| compound | symmetry | case | functional | remark | result | measured |
|---|---|---|---|---|---|---|
| YAlGeO5 | Pbam | - | hybrid DFT (HSE06) | - | calculated Eg (direct) 5.95 eV | - |
| In17RuSe27 | P1 | - | hybrid DFT (HSE06) | - | calculated band gap Eg 1.2 eV | - |
| LiMgPd2 | Fm-3m | - | DFT (r2SCAN) | - | density ρ 7.04 g/cc; decomposition energy (negative if stable) -14 meV/atom; cohesion energy 3.47 eV/atom; DOS at EF 0.18 per eV per atom | - |
| As4Se3 | Pnma | - | r2SCAN+rVV10 | - | bulk elastic modulus 12 GPa | - |
| K3W2N5 | I41 | - | DFT (r2SCAN) | - | V/N 20 Å³/atom | - |
| CrTa3S6 | P6322 | - | DFT (r2SCAN) | - | density ρ 7.44 g/cc; decomposition energy (negative if stable) -28 meV/atom; cohesion energy 5.77 eV/atom; DOS at EF 0.17 per eV per atom | - |
| Co6Ge2Si | Amm2 | - | DFT (r2SCAN) | - | density ρ 8.55 g/cc; decomposition energy (negative if stable) 99 meV/atom; cohesion energy 4.59 eV/atom; DOS at EF 0.44 per eV per atom | - |
| In3VO6 | Ia-3 | - | r2SCAN+U | - | density ρ 6.56 g/cc; decomposition energy (negative if stable) 33 meV/atom | - |
| RbTlS4 | P4/nbm | (103) surface | r2SCAN+rVV10 | perhaps lowered by a distortion | specific surface energy 0.4 J m⁻² | - |
| orthorhombic MoGe2(100) surface | - | - | DFT (r2SCAN) | - | specific surface energy 1.9 J m⁻² | - |
| GdB | Cmcm | - | r2SCAN+rVV10 | - | exfoliation energy normalised by in-plane area 114.93 meV/Å² | - |
| Pr2C2I | C2/c | - | r2SCAN+rVV10 | 4f moments left out | net spin moment 0.0 Bohr magnetons per atom | - |
| NaSbTe2 | R-3m | - | RPA on RPBE's orbitals, for r2SCAN+rVV10's lowest face | - | RPA surface energy 0.29 J m⁻² | - |
| Sc5ZrN6(111) surface | C2/m | - | the study of adsorption in BEEF-vdW (on RPBE's structures) | - | Bayesian error estimate for the CO adsorption energy (BEEF-vdW) 0.17 eV | - |
| UTi4N4 | I4/m | - | DFT (r2SCAN) | - | maximum magnetic moment on an individual atom 1.50 Bohr magnetons; saturation magnetic polarisation Js 0.00 T; absolute spin polarisation at the Fermi level 0.00 %; magnetic energy difference ΔE = E_other − EFM (lowest-energy other order) -16 meV per magnetic atom | - |
| K2PbBe2F8 | R-3m | - | DFT (r2SCAN) | - | net spin moment 0.0 Bohr magnetons per atom | - |
| HoNiAl | P-62m | - | DFT (r2SCAN) | - | modulus of rigidity (G) 37 GPa; Young modulus 99 GPa | - |
| In4AsTe3 | I4/mmm | - | r2SCAN+rVV10 | - | elongation of the Wulff shape 1.08; flatness of the crystal's equilibrium form 1; proportion of the equilibrium particle surface occupied by the dominant facet type 49 %; area-averaged γ of the equilibrium crystal shape (ECS) 0.43 J m⁻²; 5 nm particle formation energy -0.230 eV/atom; particle sphericity from the Wulff construction 0.91 | - |
| CuC32N8F16 | P-1 | - | DFT (r2SCAN) | - | V/N 13 Å³/atom | volume 12.24 Å³/atom (120 K, diffraction) |
| Ni8Si(301) surface | I4/mmm | - | DFT-PBEsol | - | specific surface energy 2.2 J m⁻² | - |
| WReB(113) surface | Fmmm | - | DFT (r2SCAN) | - | WF 5.0 eV | - |
| In15ReSe16S8 | P1 | - | r2SCAN+rVV10 | - | density ρ 4.35 g/cc; decomposition energy (negative if stable) 166 meV/atom; cohesion energy 3.42 eV/atom | - |
| ilmenite-type ZnSnO3 | R-3 | - | HSE06 with spin-orbit coupling where it matters, at 300 K | - | density of states effective mass of holes calculated with the HSE06 hybrid functional 13.61 m0 | - |
| LaRhCu | Imma | - | DFT (r2SCAN) | - | calculated band gap Eg 0.0 eV | - |
| GaSi3C3N | Pm | point defect Li_i | DFT (r2SCAN) | - | effective volume of one added lithium atom 5.2 Å3; Li-induced change in net cell magnetic moment (one atom added) 0.00 Bohr magnetons | - |
| Ho8Cr7TeO32 | I222 | - | r2SCAN+U | - | E_form -2.7 eV/atom | - |
| BaZn2Si2O7 | Cmcm | - | G0W0 from r2SCAN | - | calculated fundamental band gap from G₀W₀ 6.44 eV | - |
| Rb2Tl2V2O7 | P-3m1 | - | r2SCAN+U | - | net spin moment 0.0 Bohr magnetons per atom | - |
| CaLa17Sc6O36 | P1 | - | hybrid DFT (HSE06) | - | calculated band gap Eg 1.4 eV | - |
| NiSn3 | P63/m | - | r2SCAN+rVV10 | - | V/N 21 Å³/atom | - |
| CaTi2SnO6 | Pmn21 | (010) surface | DFT (r2SCAN) | - | ΔE_ads of undissociated H2 at the r²SCAN level -0.08 eV | - |
| BaLa2O4 | Pnma | - | G0W0 from r2SCAN | - | calculated fundamental band gap from G₀W₀ 5.02 eV | - |